Calculated properties

Formula; Symmetry; System; Theory; Result; expt.
cubic NaIn2GaF6; Fm-3m; -; GGA-PBE; bulk modulus 41 GPa; -
trigonal Mg2MnPBr3; P3m1; -; r²SCAN; volume per atom 24.5 Å3/atom; -
monoclinic LaCoO3; C2/c; -; r2SCAN+U; volume per atom 11.2 Å3/atom; volume 11.11 Å³/atom (diffraction)
orthorhombic GdIrGe; Pnma; -; r²SCAN; "modulus of rigidity 59.2 GPa; elastic modulus 155 GPa"; -
hexagonal Sr3SCl4; P63mc; -; HSE; calculated smallest valence-to-conduction band separation at the same k-point 5.26 eV; -
hexagonal VI3; P63/mcm; -; HSE; bandgap calculated with the HSE06 hybrid functional 1.06 eV; VI3 (phase not stated): band gap 0.6 eV (bulk)
hexagonal CaCuSc(CN2)3; P63; -; r2SCANh; net spin moment 0.00 μ_B/atom; -
tetragonal LaMnSbO; P4/nmm; transition: Néel; r2SCAN+rVV10 fit to orders, mean field; MFA antiferromagnetic transition temperature T_N by energy-mapping analysis 1047 K; -
tetragonal YThN2; I41/amd; -; r²SCAN; "modulus of rigidity 101 GPa; elastic modulus 254 GPa"; -
orthorhombic ScTi2Se4; Cmmm; -; r²SCAN; "calculated density 5.07 g/cm³; E_coh 4.84 eV per atom; Fermi-level density of states 0.345 per eV per atom"; -
tetragonal Cs7Fe4As4Cl5; P4/mmm; -; r²SCAN; net spin moment 0.00 μ_B/atom; -
NaFeF3; Cmcm; element: Na; r²SCAN; hull distance of the fully Na-depleted structure 97 meV/atom; -